DFT results

According to r2SCAN meta-GGA, CePt4Al4 [Cmme] has an atomic volume of 17.0 A^3/atom.
At the the Hubbard-I limit (on PBEsol, with multiplets scaled to measurement) level, rhombohedral EuPF6Cl [R3m] shows a f-ion oxidation state (Hubbard-I) of 2.
At the r²SCAN+rVV10 level, monoclinic Ba3P2Se8 [C2/c] shows a formation energy from the elements of -1.30 eV per atom.
At the PBEsol+DMFT at 600 K with a fixed double counting level, 3R-NiAgO2 (double counting: fixed, kelvin: 600) shows a spectral weight on magnetic ions normalised to the total at the poorer edge of the DMFT energy gap, assigned 0 if there is no gap or a broad band sets it of 0.0 %.
According to HSE06 hybrid DFT, orthorhombic SrCm2O4 [Cmcm] has a computed energy band gap of 3.69 eV.
According to r2SCAN meta-GGA, triclinic Cs3SbS2F4 [P1] has a formation energy from the elements of -2.13 eV per atom.
At the r2SCAN meta-GGA level, triclinic CaBe2B2O6 [P-1] shows a magnetic moment of 0.00 μB per atom.
At the r²SCAN+rVV10 level, o'-P2O5 shows an incompressibility of 49 GPa. In the lab, P2O5 (amorphous) shows a bulk modulus of 24.8 GPa (293 K).
At the r2SCAN meta-GGA level, demicheleite-(I) (BiSI) shows an electronic contribution to the dielectric constant from r2SCAN of 8.39.
According to r2SCAN meta-GGA, hexagonal ordered Na2.5Li0.5Sb [P-6m2] has a formation energy from the elements of -0.60 eV per atom.
According to r²SCAN+rVV10, TiBeAs [P4/nmm] has a D_calc of 5.41 g cm⁻³, a decomposition energy ΔE_d (compound minus competing phases) of 284 meV per atom, a cohesion energy of 4.40 eV per atom and an electronic density of states at the Fermi level N(E_F) of 0.54 per eV per atom.
According to HSE06 hybrid DFT, orthorhombic Zn2MnAs2 [Pmmn] has a computed min. direct gap of 1.17 eV.